{"compound": "AuGa2", "space_group": "Fm-3m", "system": "+1.5% biaxial strain in the (001) plane", "method": "GGA-PBEsol", "mean atomic volume [Å^3/atom]": 19.0, "measured": "unstrained AuGa2 (Fm-3m): volume = 18.57 Å³/atom (diffraction)"}
{"compound": "tetragonal NiSi₃P₄", "space_group": "I4̄2m", "system": "+1% biaxial strain in the (001) plane", "method": "GGA-PBEsol", "mean atomic volume [Å^3/atom]": 17.5, "measured": "unstrained NiSi3P4 (I-42m): volume = 17.22 Å³/atom (diffraction)"}
{"compound": "cubic ordered AlAs₀.₇₅P₀.₂₅", "space_group": "P4̄3m", "method": "PET-OMat-S+D3(BJ) (machine-learned potential)", "mean atomic volume [Å^3/atom]": 22.1}
{"compound": "AlB2-type titanium diboride", "space_group": "P6/mmm", "method": "RPBE", "mean atomic volume [Å^3/atom]": 8.7, "measured": "volume = 8.55 Å³/atom (diffraction)"}